First-principles data

formula	space group	method	theoretical band gap [eV]	lab value
ordered Na0.5Li0.5TiHF6	C2/c, monoclinic	HSE06	6.88	-
Li3Nb3Mo4B20	Immm	HSE06	0.00	-
Cs2TlMnCl6	Fm-3m, cubic	HSE06	0.00	-
BaCu3O4	P2/m, monoclinic	r²SCANh	2.07	-
TlAgZn2O4	R-3m, rhombohedral	r2SCAN	0.40	-
LiMoAsS	R3m, rhombohedral	HSE06	1.44	-
BiSb2Se5	Pnnm, orthorhombic	r²SCAN+rVV10	1.00	-
InCr2BS6	P2_1/m, monoclinic	r²SCAN+rVV10	1.25	-
emplectite BiCuS2	-	r²SCANh	1.35	band gap 1.65 eV (approximate value)
Ba3YInSb4	P-1, triclinic	r2SCAN	0.56	-
BaAg2SiS4	I-42m, tetragonal	r²SCAN+rVV10	1.37	band gap 2.2 eV (powder, diffuse reflectance)
TiNb2Mn4Al	P4/mmm, tetragonal	r2SCAN	0.00	-
Mg4VO5	I4/mmm, tetragonal	HSE06	2.50	-
ordered AgIn0.5Al0.5O2	Pbcn, orthorhombic	r2SCAN	1.34	-
Zn3Sc2N4	P63/mmc	r2SCAN	0.96	-
MgScZrN3	P3m1	HSE06	1.87	-